With LDA, we obtain for a neutral V_In center in ordered In0.5Al0.5P0.5Sb0.5 [R3m] (cell size N_atoms = 28) a largest spin moment on one atom of 0.520 μB.
With LDA, we obtain for Ni2AlO4 [I4_1/amd] (remark: not the ground state) a largest spin moment on one atom of 1.223 μB.
With PBE, we obtain for MgNiO2 [C2/m] (remark: doubtful) a largest spin moment on one atom of 1.449 μB.
With LDA, we obtain for a neutral V_O center in NbOI2 [P1] (cell size N_atoms = 32) a largest spin moment on one atom of 0.000 μB.
With PBEsol, we obtain for a neutral V_F center (site 2 of 2) in Li2MnF6 [P4_2/mnm] (cell size N_atoms = 36) (remark: doubtful) a largest spin moment on one atom of 3.574 μB.
Calculations on the (110) surface of VNiSi [F-43m] (5.8 Å film) with PBE yield a largest spin moment on one atom of 0.594 μB.
Calculations on FePS3 [C2/m] with LDA yield a largest spin moment on one atom of 3.054 μB. Experimentally, it has an ordered moment of 4.52 μB (monoclinic layered, single crystal, for Fe, 2 K, single-crystal neutron diffraction).
With PBEsol0, we obtain for TiVO4 [P2_1/m] a largest spin moment on one atom of 0.996 μB.
Calculations on the AgCrTe2 (11-20) surface [P-3m1] (thickness t = 8.3 Å) with HSE06 yield a largest spin moment on one atom of 3.643 μB.
With LDA, we obtain for a sheet of CdMnCl4 [C2/m] (2 layers) a largest spin moment on one atom of 4.300 μB.
With PBEsol, we obtain for N substituting for O (site 2 of 4) in HfZrO4 [P21] (6.25% N) (remark: doubtful) a largest spin moment on one atom of 0.480 μB.
Calculations on N substituting for O (site 3 of 3) in Ba3Ti2O7 [Fmm2] (1 in 14) with r2SCAN (remark: doubtful) yield a largest spin moment on one atom of 0.610 μB.
Calculations on CdCl2-type NiCl2 [R-3m] with r2SCAN yield a largest spin moment on one atom of 1.598 μB. Experiment gives NiCl2 (R-3m) an ordered moment of 2.11 μB (CdCl2 type, for Ni).
Calculations on a neutral V_Sn center in KRbSn2O3 [R-3m] (cell size N_atoms = 28) with PBE yield a largest spin moment on one atom of 0.000 μB.
With PBE, we obtain for a neutral S vacancy in Hf3SSe5 [P3m1] (63-atom cell) a largest spin moment on one atom of 0.000 μB.
Calculations on ZnCr2S4 [I4_1/amd] with vdW-DF-C09 yield a largest spin moment on one atom of 3.018 μB.
Calculations on MnO [R-3m] with LDA yield a largest spin moment on one atom of 4.592 μB. As measured, MnO (R-3m) has an ordered moment of 4.7 μB (NaCl type, rhombohedrally distorted, for Mn).
Calculations on the AgCrSe2 (11-20) surface [R3m] (thickness t = 7.5 Å) with PBE yield a largest spin moment on one atom of 2.868 μB.
With PBE, we obtain for N substituting for O (site 2 of 4) in CdZnW2O8 [P2] (6.25% N) (remark: doubtful) a largest spin moment on one atom of 0.503 μB.
With PW91, we obtain for Ge8CoSi23 [I-42m] (remark: doubtful) a largest spin moment on one atom of 0.436 μB.
Calculations on a neutral Te-on-Hg antisite (site 2 of 2) in Cd3Hg3Se2STe3 [Cm] (36-atom cell) with r2SCAN yield a largest spin moment on one atom of 0.000 μB.
Calculations on CdCu3O4 [P3m1] with HSE06 yield a largest spin moment on one atom of 0.787 μB.
With PBEsol, we obtain for CsMnSb [P4/nmm] a largest spin moment on one atom of 3.758 μB. In experiments on it, the ordered moment is 4.31 μB (powder, for Mn, 10 K, neutron diffraction).
With LDA, we obtain for a Zn_Al center in SbNi2AlO6 [R3] (1/4 substitution) a largest spin moment on one atom of 1.431 μB.